With HSE06, we obtain for NScZnZr2 [No. 123] a calculated band gap E_g of 0.00 eV.

With TASK, we obtain for CuLu3O6 [No. 2] (uniaxial strain ∥ [100]: +2%) a calculated band gap E_g of 0.83 eV.

In experiments on unstrained AlAs (F-43m), the band gap is 2.16 eV (298 K). Calculations on AlAs (aluminium arsenide) (biaxially strained by +2% in the (111) plane) with HSE06 yield a calculated band gap E_g of 2.09 eV.

With WC, we obtain for AgPPb [No. 160] a calculated band gap E_g of 0.27 eV.

With HLE17, we obtain for NS (nitrogen monosulfide) [No. 14] (at 3 GPa) (remark: doubtful: a label or description may not fit the structure that was computed) a calculated band gap E_g of 2.41 eV.

With HISS, we obtain for CoIrMoW [No. 47] a calculated band gap E_g of 0.00 eV.

With HSEsol, we obtain for BaCaMgTe3 [No. 63] (biaxially strained by +1.5% in the (100) plane) a calculated band gap E_g of 2.26 eV.

Calculations on ordered BaAs0.5P3.5 [No. 1] with GW (G0W0 from PBE) yield a calculated band gap E_g of 1.03 eV.

Experiment gives unstrained CaFeOS (polar hexagonal layered, CaZnOS type, P63mc) a band gap of 1.43 eV (powder, diffuse reflectance UV-visible spectroscopy). Calculations on CaFeOS [No. 36] (using the CaCoOS cell parameters) with HSE06 yield a calculated band gap E_g of 2.67 eV.

With HSEsol, we obtain for PtRhVW [No. 47] (strained +1.5% in shear between [100] and [001]) a calculated band gap E_g of 0.00 eV.

With M06-SX, we obtain for O9Pb3Sc4 [No. 148] (using the Ba3Sc4O9 cell parameters) a calculated band gap E_g of 3.60 eV.

Calculations on F2KMg2NaO10Sn4 [No. 12] with B3LYP yield a calculated band gap E_g of 3.82 eV.

With HSE06+D3(BJ), we obtain for Sb2Se2Te [No. 166] a calculated band gap E_g of 0.54 eV.

Calculations on CSiTaV [No. 164] with optB88-vdW yield a calculated band gap E_g of 0.00 eV.

With r²SCAN+D3(BJ), we obtain for Sb2Se5Sn [No. 1] (biaxially strained by -2.4% in the (001) plane) a calculated band gap E_g of 1.51 eV.

With HSEsol, we obtain for Hf2MoPt [No. 225] a calculated band gap E_g of 0.00 eV.

With LDA, we obtain for Co2GaSc3 [No. 123] (uniaxial strain ∥ [001]: -2.4%) a calculated band gap E_g of 0.00 eV.

With r²SCANh, we obtain for ordered Cd0.5Hg0.5S [No. 26] a calculated band gap E_g of 1.25 eV.

Calculations on Al4PAs3 [P-4m2] with HSE06 yield a calculated band gap E_g of 2.00 eV.

With HISS, we obtain for Pt3W [No. 139] a calculated band gap E_g of 0.00 eV.

Experimentally, unstrained CuNbO3 (C2/m) has a band gap of 2.0 eV. With HLE17, we obtain for CuNbO3 [C2/m] (+2.4% biaxial strain in the (001) plane, other dimensions held) a calculated band gap E_g of 1.13 eV.

Calculations on AlBrCl5Rb [No. 1] with DD-r²SCANH yield a calculated band gap E_g of 6.33 eV.

Calculations on Al2Ga2In3P7 [No. 119] (using the In3Ga2Al2As7 cell parameters) with HSE06 yield a calculated band gap E_g of 1.45 eV.

Experiment gives unstrained Ca3N2 (α, anti-bixbyite, Ia-3) a band gap of 1.55 eV. With TPSSh, we obtain for Ca3N2 (tricalcium dinitride) [No. 164] (biaxially strained by +1.2% in the (10-10) plane) a calculated band gap E_g of 2.23 eV.